First-principles data

At the HSE06 hybrid DFT level, vaterite-type YBO3 (C2/c) shows a calculated energy band gap of 7.19 eV.
According to r2SCAN+rVV10, Li4Mn2N2S (I4/mmm) has a ρ of 3.18 g cm⁻³, a signed distance to the hull of all other phases (positive above) of 86 meV per atom and an E_coh per atom of 3.73 eV/atom.
At the DFT (PBE) level, Y2Ta3Si4 (P21/c) shows a calculated energy band gap of 0.00 eV.
At the r2SCAN meta-GGA level, Eu2SiO4 (europium orthosilicate) (P21/m) shows a formation energy per atom of -3.16 eV/atom.
At the r2SCAN meta-GGA level, KCaBr3 (potassium calcium bromide) (Pm-3m) shows a ρ of 2.92 g cm⁻³ and a signed distance to the hull of all other phases (positive above) of 69 meV per atom.
At the r2SCAN meta-GGA level, MnO(OH) (manganese(III) oxyhydroxide) (Pnma) shows a cell volume per atom of 8.8 Å³ per atom. Experimentally, it has a volume of 8.72 Å³/atom (diffraction).
At the HSE06 hybrid DFT level, MgHgO2 (R-3m) shows a cell volume per atom of 13.4 Å³ per atom.
At the r2SCAN meta-GGA level, RhAsSe (P213) shows a cell volume per atom of 17.7 Å³ per atom.
At the HSE06 hybrid DFT level, PNCl2 (dichlorophosphazene) (Ama2) shows a calculated smallest direct band-gap energy E_g,dir of 5.26 eV.
According to r2SCAN meta-GGA, Mn3Mo3O8 (R3m) has a cell volume per atom of 11.4 Å³ per atom.
At the r2SCAN+rVV10 level, Ta5Ni2OsSe2 (P4mm) shows a formation energy per atom of -0.36 eV/atom.
According to DFT (PBE), zircon-type scandium orthophosphate (I41/amd) has a ρ of 3.58 g cm⁻³ and an E_coh per atom of 6.22 eV/atom. Experiment gives ScPO4 (I41/amd) a density of 3.71 g/cm³ (pretulite, calculated from X-ray cell).
According to PBE+D3, CNSeCl (Pnma) has a cell volume per atom of 22.4 Å³ per atom.
At the constrained RPA (on r2SCAN's bands without spin) level, KTiF4 (P4/mmm) (bands: r2scan) shows a constrained-RPA on-site interaction U for the frontier d manifold of 7.8 eV, a constrained-RPA Hund's rule coupling in the frontier d manifold of 0.51 eV, a cRPA U/W ratio of the frontier d bands of 5.17 and an energy needed to transfer an electron from one ion to another, normalized by its orbitals' broadening from hopping of 5.35.
At the r2SCAN+rVV10 level, KLiF2 (I-42d) shows a calculated energy band gap of 7.48 eV.
According to DFT (PBE), Cs5MnS4 (I222) has a formation energy per atom of -0.98 eV/atom.
According to evGW0 from PBE, CsAg2BS3 (Pmmn) has a minimum direct band gap (evGW0) of 2.45 eV.
At the r2SCAN meta-GGA level, Na4FeBi4As (I4/mmm) shows a cell volume per atom of 26.5 Å³ per atom.
According to r2SCAN meta-GGA, CsCuS2 (Cmcm) (treated as non-magnetic) has a calculated smallest direct band-gap energy E_g,dir of 1.08 eV.
According to HSE06 hybrid DFT, YF3 (yttrium trifluoride) (P63/m) has a cell volume per atom of 13.5 Å³ per atom. As measured, YF3 (Pnma) has a volume of 11.95 Å³/atom (diffraction).
According to r2SCAN+rVV10, CrNi8Ga (P4/m) has a cell volume per atom of 10.8 Å³ per atom.
According to r2SCAN meta-GGA, LaBiIrO6 (Pc) has a formation energy per atom of -1.74 eV/atom.
According to DFT (PBE), WRe2 (P6/mmm) has a cell volume per atom of 15.6 Å³ per atom.
At the HSE06 hybrid DFT level, K2NaInF6 (Fm-3m) shows a cell volume per atom of 16.0 Å³ per atom.